Computed values

trigonal Tl2Bi2Se5 [P-3m1] by r²SCAN+rVV10 => volume per atom 28.0 Å3/atom
trigonal Ca2TeF2 [P-3m1], -1% biaxial strain in the (11-20) plane by MACE-MPA-0 (machine-learned potential) => E(ε) − E(0) 1.219 meV/atom, average in-plane normal stress (+ tensile, − compressive) -0.936 GPa
rhombohedral MnRu2Li [R-3m], at 3 GPa by DFT-r2SCAN => near-Fermi-level density of states (DOS, window half-width ≈ 0.4 eV) 0.933 states/eV per atom, largest local magnetic moment (spin contribution) 2.283 μB
orthorhombic Ba2ZrSTe2Se [Immm] by B3PW91 => calculated energy gap 1.01 eV
Mn6PdPt3Ni4 [P1] by DFT-HSE06 (remark: not the ground state) => magnetic moment 2.13 μB per atom
triclinic C7H5Br2NO2 [P-1], +1.5% uniaxial strain along [001] by r²SCAN+D3(BJ) => longest Br–neighbour distance in the first coordination sphere 1.897 Å
tetragonal Cd3Hg2S3Te2 [I-4m2] by PET-OMAD-S (machine-learned potential) => ΔHf -0.36 eV atom⁻¹
Ga5AlP2As4 [Pmm2], +5.4% shear strain between [010] and [001] by DFT-PBEsol => hole effective mass (harmonic mean over directions) 0.150 m₀, E(ε) − E(0) 11.38 meV/atom, shear stress 3.090 GPa
tetragonal Zr5WZn2 [I4/mmm], -2% biaxial strain in the (110) plane by DFT-r2SCAN => volume per atom 19.4 Å3/atom
trigonal Sr3Ga3Ge2TaO14 [P321] by DFT-HSE06 => calculated minimum direct band gap 5.451 eV
tetragonal GaAl4N2P3 [I-4m2] by PET-OMAD-S (machine-learned potential) => B0 112 GPa
rhombohedral Al5NAs2Bi2 [R3m], on the lattice of Al5NAs2Sb2 by rev-vdW-DF2 => near-Fermi-level density of states (DOS, window half-width ≈ 0.2 eV) 0.194 states/eV per atom
hexagonal MoAu7 [P-6m2] by HSE12s => calculated energy gap 0.00 eV
delta-Pd2Al3 [P-3m1], +2% uniaxial strain along [1-100] by DFT (LDA) => near-Fermi-level density of states (DOS, window half-width ≈ 0.2 eV) 0.235 states/eV per atom
K2GeF6 [Fm-3m] by SevenNet-l3i5 (machine-learned potential) => B0 18 GPa
triclinic C4N5S3 [P-1], -1% biaxial strain in the (100) plane by DFT-r2SCAN => near-Fermi-level density of states (DOS, window half-width ≈ 0.4 eV) 0.185 states/eV per atom
monoclinic TiNbGaC [Pm] by DFT-r2SCAN => mean distance between the titanium site and the 3 closest atoms 2.137 Å
GdNaS2 [R-3m] by revPBE0 => magnetic moment 1.75 μB per atom; vs experimental value: saturation moment per atom = 1.8 μB (powder, 0.5 K, SQUID magnetometry)
orthorhombic Fe5Zn2Si [Cmmm] by DFT-PBEsol (remark: not the ground state) => near-Fermi-level density of states (DOS, window half-width ≈ 0.4 eV) 0.950 states/eV per atom, spin polarization near EF -13.09 %, largest local magnetic moment (spin contribution) 2.080 μB
trigonal In7GaSe4S4 [P3m1], +3% biaxial strain in the (0001) plane by TM => calculated minimum direct band gap 0.410 eV
trigonal NiIr2Si2 [P-3m1] by DFT-HSE06 => ΔHf -0.66 eV atom⁻¹
trigonal Hf3B2N [P-3m1] by DFT-PBEsol => volume per atom 12.8 Å3/atom
rhombohedral Cr2AlC [R3m] by DFT-HSE06 => near-Fermi-level density of states (DOS, window half-width ≈ 0.2 eV) 0.320 states/eV per atom, Fermi-surface average of vF 4.107 10⁵ m/s, VRH shear modulus G 160.2 GPa, VRH Young's modulus 385.9 GPa, single-crystal elastic constant C11 437.8 GPa, single-crystal elastic constant C12 110.2 GPa; vs experimental value: Cr2AlC (211 MAX phase, P63/mmc): Young's modulus = 288 GPa; Cr2AlC (P63/mmc): shear modulus = 105 GPa (polycrystal, ultrasonic speeds of sound)
trigonal Hf2ZrSe4Te2 [P-3m1] by DFT (LDA) (remark: doubtful: it includes the strain energy of another functional's geometry) => ΔHf -1.18 eV atom⁻¹